Calculated properties

Q: What does perturbation theory (r2SCAN) give for cubic Ca6CBi2 [Fm-3m, no. 225] (temperature: 900, bands: hse06, carriers: holes, doping: 19)?
A: The electronic permittivity, as AMSET was given it is 13.4.

Q: What does DFT (r2SCAN) give for BaPbV2O7 [Cc]?
A: The electronic permittivity by r2SCAN is 4.28.

Task: estimate the HSEsol result for orthorhombic Ga3AsP3H3 [Cmc2_1, no. 36].
Answer: net magnetic moment 0.00 μB/atom

Task: estimate the DFT (r2SCAN) result for rhombohedral ZrSrN2 [R-3m, no. 166].
Answer: theoretical band gap 0.63 eV

Task: estimate the r2SCAN with the gap of HSE06, with independent particles result for trigonal Cd6Nd2Se9 [P-31m, no. 162].
Answer: film's extinction coefficient k at 193 nm 1.59 and film's refractive index n at 193 nm 2.21

Task: estimate the a thermal average over PBEsol's bands (fitted to HSE06's, with spin-orbit coupling) result for K2Ge2O3 [I213] (carriers: both).
Answer: electrons' conductivity mass on HSE06's bands 1.225 mₑ

Q: What does r2SCAN with independent particles and HSE06's gap, where absorption reaches 1 per μm give for monoclinic Ga2As2H2ICl [Pm, no. 6]?
A: The photon energy at which absorption reaches 1 per μm is 1.88 eV.

Task: estimate the phonons at Γ and the response to a field (r2SCAN+rVV10) result for TlSe-type InTlS2 (temperature: 300, bands: hse06, carriers: electrons, doping: 19).
Answer: polar phonon's effective energy 16 meV

Task: estimate the DFT (r2SCAN) result for monoclinic Al4Ag6SrGe2O12 [Cm, no. 8].
Answer: width of the clear window above the lowest plasmon 1.12 eV, width of the hyperbolic range of photon energy 1.71 eV, chroma C* 35, lightness L* 50, redness a* 32 and yellowness b* 14

Task: estimate the the Boltzmann equation for a metal (on r2SCAN's electron-phonon coupling, with PBEsol's spin-orbit correction) result for Hf2CN [R-3m].
Answer: mean free path of electrons at 300 K in r2SCAN, with any correction for spin-orbit coupling 9.6 nm, phonon-limited resistivity at 300 K 11.19 μΩ cm, resistivity at 300 K of a square wire 8 nm wide in r2SCAN, with any correction for spin-orbit coupling 24.8 μΩ cm, Drude lifetime of the electrons at 300 K in r2SCAN, with any correction for spin-orbit coupling 9.1 fs, ratio of the highest to the lowest resistivity by direction in r2SCAN, with any correction for spin-orbit coupling 1.10 and phonon-limited resistivity at 300 K along the best direction in r2SCAN, with any correction for spin-orbit coupling 10.85 μΩ cm

Q: What does r2SCAN+rVV10 give for monoclinic ZrSe3 [P2_1/m, no. 11]?
A: The volume is 24.1 Å³/atom.
When it is measured, the volume is 23.89 Å³/atom (diffraction).

Q: What does DFT (r2SCAN) give for tetragonal TaTi2HfN4 [P4/mmm, no. 123]?
A: The formation energy is -1.69 eV/atom.